## triclinic TiSc$_8$C$_6$ [P1, No. 1], pair in the far arrangement
DFT (PBEsol) results
shortest Ti–Ti distance: 6.099 Å

## cubic Ca$_2$NH (dicalcium nitride hydride) [Fd$\bar{3}$m, No. 227], neutral native hydrogen interstitial, 32-atom supercell, elemental reference states
hybrid DFT (HSE06) results
remark: doubtful: it includes the strain energy of another functional's geometry
formation enthalpy: 0.9 eV

## Na2CN2 [C2/m], (010) surface, 14.8 Å film
hybrid DFT (HSE06) results
computed E$_g$: 3.9 eV

## orthorhombic BaMgF$_4$ (barium magnesium tetrafluoride) [Cmc2$_1$, No. 36], zinc-on-magnesium substitution, 1 out of 4
hybrid DFT (HSE06) results
computed width of the largest electronic gap close to E$_F$: 8.374 eV
computed gap between the highest occupied and lowest unoccupied levels: 8.374 eV
experimental value: undoped BaMgF4 (Cmc21): optical gap = 9.5 eV (absorption onset from transmission and excitation spectra)

## tetragonal InZnHf$_2$ [P4/mmm, No. 123], (110) slab, film thickness 8.5 Å
MS-PBEl results
remark: doubtful: it includes the strain energy of another functional's geometry
surface energy per unit area: 1.5 J/m^2

## GeO (germanium(II) oxide), sulfur-on-oxygen substitution in a sheet, 1 out of 16
r²SCAN+rVV10 results
electron affinity: 3.0 eV

## tetragonal RhW [P4/mmm, No. 123], (110) slab, film thickness 7.7 Å
DFT-LDA results
density of states within about 0.2 eV of the Fermi energy: 1.072 states/eV per atom

## tetragonal barium dioxide, aluminum-on-oxygen substitution, 1 out of 32
hybrid DFT (HSE06) results
remark: doubtful: it includes the strain energy of another functional's geometry
substitutional energy: 4.5 eV